Simulation summary

| Compound | Symmetry | System | expt. | Method | Remark | Result |
|---|---|---|---|---|---|---|
| ordered Sn0.25Ge0.25Si0.5O2 | P2/m, No. 10 | - | - | SevenNet-0 (machine-learned potential) | - | formation energy -2.07 eV per atom |
| C1 Pb1 Si1 Sn1 | Pmm2, No. 25 | at the lattice parameters of GeSiCSn | - | r2SCAN+rVV10 | - | DOS within ~0.2 eV of EF 0.245 states/eV per atom |
| Cs2TlSbBr6 | Fm-3m | - | - | HSE06@PBE | - | computed Eg 1.69 eV |
| Fe1 Na1 O2 | C2/m, No. 12 | +1% isotropic strain within the (100) plane | - | DFT (PBE) | - | longest Na–neighbour distance in the first coordination sphere 2.428 Å; out-of-plane strain ε⊥ for the (100) orientation -0.692 % |
| ordered Ba0.5Sr0.5TiO3 | Amm2, No. 38 | +0.5% strain applied along the [100] axis | - | PET-MAD-S 1.6 (machine-learned potential) | - | volume per atom 12.5 Å³ per atom |
| ordered Hf0.5Zr0.5SnO4 | P-4m2, No. 115 | - | - | LAK | - | average electron effective mass 0.45 m_e |
| Al2 Ga1 N1 P2 | P3m1, No. 156 | P = 1.5 GPa | - | PET-OMAD-S+D3(BJ) (machine-learned potential) | - | minimum optical phonon frequency ω_min at the Γ point (imaginary modes negative) 75.51 cm^-1 |
| Ge2 Si1 | I4/mmm, No. 139 | - | - | DFT-LDA | doubtful: it includes the strain energy of another functional's geometry | energy difference ΔE with respect to the P3m1 phase 364.9 meV atom⁻¹ |
| Hf3 N8 Si3 | Imm2, No. 44 | - | - | HSE06 hybrid DFT | - | computed Eg 2.40 eV |
| Co1 Mn1 | R-3m, No. 166 | - | - | DFT (PBE) | doubtful | net magnetic moment μ 0.00 Bohr magnetons per atom |
| cubic RbCdCl3 | - | at the lattice parameters of CsCdCl3 | - | PET-OMAD-S (machine-learned potential) | without LO-TO splitting | highest-frequency Γ mode without LO–TO splitting 235 cm^-1 |
| Fe3 O6 Tl1 | P2/c, No. 13 | - | - | r2SCAN meta-GGA | - | net magnetic moment μ 0.00 Bohr magnetons per atom |
| ZrMoC2 | R-3m | -3.6% uniaxial strain along [0001] | - | CHGNet 0.3.0 (machine-learned potential) | - | volume per atom 11.5 Å³ per atom |
| C1 Hf2 N1 | P4/mmm, No. 123 | - | - | DFT (PBEsol) | without LO-TO splitting | highest-frequency Γ mode without LO–TO splitting 555 cm^-1 |
| tetragonal PbTiO3 | P4mm, No. 99 | +1% isotropic strain within the (001) plane | unstrained PbTiO3 (P4mm): volume = 12.63 Å³/atom (diffraction) | r2SCAN meta-GGA | - | volume per atom 13.1 Å³ per atom |
| Al1 In2 O6 Sc1 | R3, No. 146 | uniaxially strained by -4.5% along [0001], zero transverse strain | - | PET-OMAD-S (machine-learned potential) | - | energy difference ΔE with respect to the unstrained lattice 16.91 meV atom⁻¹; σ (uniaxial, tension positive) -11.06 GPa |
| CuCr2S4 | Fd-3m | at 1.5 GPa | - | AM05 | - | DOS within ~0.4 eV of EF 0.452 states/eV per atom; spin polarization near the Fermi level 80.44 %; largest local magnetic moment (spin contribution) 2.728 μ_B |
| Hf1 O6 Pb1 Sr2 | P4/mmm, No. 123 | - | - | DFT (PBE) | - | volume per atom 14.9 Å³ per atom |
| ordered W0.5Mo0.5S2 | P-3m1, No. 164 | -2% isotropic strain within the (0001) plane | - | DFT-LDA | - | energy difference ΔE with respect to the unstrained lattice 14.20 meV atom⁻¹; average of the two in-plane principal stresses (tension taken as positive) -6.905 GPa |
| Cd1 Mn1 Te2 | Cmmm, No. 65 | -2% isotropic strain within the (100) plane | - | CHGNet 0.3.0 (machine-learned potential) | - | volume per atom 26.8 Å³ per atom |
| ordered BiSbSe1.5Te1.5 | Cm, No. 8 | -2% strain applied along the [010] axis | - | DFT-LDA | doubtful: the gap is so narrow that the bands may be crossed or inverted | computed Eg 0.09 eV |
| Mo1 O9 W2 | Cmmm, No. 65 | +2% strain applied along the [010] axis | - | DFT (PBEsol) | doubtful: the gap is so narrow that the bands may be inverted | hole eff. mass (directional harmonic avg.) 1.868 m_e |
| Fe1 Ni1 Pd1 Pt1 | Pmmm, No. 47 | +1.2% isotropic strain within the (010) plane | - | DFT (PBE) | - | lattice parameter a 3.711 Å; unit-cell edge length b 3.793 Å; c lattice constant 3.917 Å; ρ_calc 12.53 g/cc; mean NN distance 2.653 Å; shortest Pt–neighbor distance in the first coordination shell 2.653 Å |
| Cs2 I6 Sn1 | Fm-3m, No. 225 | -2% isotropic strain within the (001) plane | unstrained Cs2 I6 Sn1 (Fm-3m): volume = 43.67 Å³/atom (293 K, diffraction) | WC | - | volume per atom 40.2 Å³ per atom |